DFT results

triclinic Sr₃Ga₄O₉ (#2) / the Wannier-Mott model (on r²SCAN's masses and permittivity) (remark: by the Wannier-Mott model) / theoretical exciton binding energy included in the optical gap: 0.50 eV
tetragonal Li₂CoI₄ (#121) / r²SCAN+U+rVV10 / heat of formation: -0.9 eV per atom
CaAl2Si2-type BaCd₂As₂ / r²SCAN+rVV10 / heat of formation: -0.8 eV per atom
monoclinic MnI₂·2H₂O (#12) / r²SCAN+U+rVV10 / volume per atom: 17 Å^3/atom
tetragonal La₄ZrSb₅ (#87) / r2SCAN / bulk modulus B0: 62 GPa
Rb3Mn2Cl7 (I4/mmm) / PBE / volume per atom: 28 Å^3/atom [observed: volume = 27.78 Å³/atom (diffraction)]
zinc-blende AlAs (F-43m) / HSEsol / volume per atom: 23 Å^3/atom [observed: volume = 22.67 Å³/atom (diffraction)]
cubic Rb₃TaTe₄ (#217) / r²SCAN+rVV10 / heat of formation: -0.9 eV per atom
tetragonal Ta₅As₄ (#87) / PBE / shear modulus of elasticity: 75 GPa / elastic modulus: 188 GPa
trigonal Li₃Ti₃As₄ (#164) / r2SCAN (remark: the magnetic order is undecided) / maximum magnetic moment on an individual atom: 0.43 Bohr magnetons / saturation magnetization: 0.06 T / magnitude of the spin polarization at the Fermi level: 45 % / E(lowest non-FM order) − E(FM): 0.0 meV per magnetic atom
As2Se2S (Cmc21) / DD-RSH-CAM with spin-orbit coupling / theoretical DD-RSH-CAM direct–fundamental gap difference Eg,dir − Eg: 0.10 eV
LaIr2BeB (Fdd2) / PBE / net magnetic moment μ: 0.0 Bohr magnetons per atom